Crystal & Symmetry & measured & Method & Volume [Å^3/atom] \\
\hline
NbI$_{3}$ & #193 & - & hybrid DFT (HSE06) & 46.0 \\
Sr$_{2}$Rh$_{3}$Pd & #166 & - & DFT (PBEsol) & 18.7 \\
perovskite NaMoO$_{3}$ & - & - & DFT (r2SCAN) & 11.6 \\
bcc Sb & - & Sb (R-3m): volume 29.96 Å³/atom (4 K, diffraction) & DFT (PBE) & 27.2 \\
Li$_{2}$BaAs$_{2}$ & #123 & - & HSEsol & 22.4 \\
La$_{3}$Sb$_{2}$Te$_{3}$ & #193 & - & DFT (PBE) & 32.5 \\
Sr(OH)Br & P213 & - & r2SCAN+rVV10 & 19.2 \\
Cr$_{3}$V$_{3}$O$_{10}$ & #2 & - & r2SCAN+U & 10.1 \\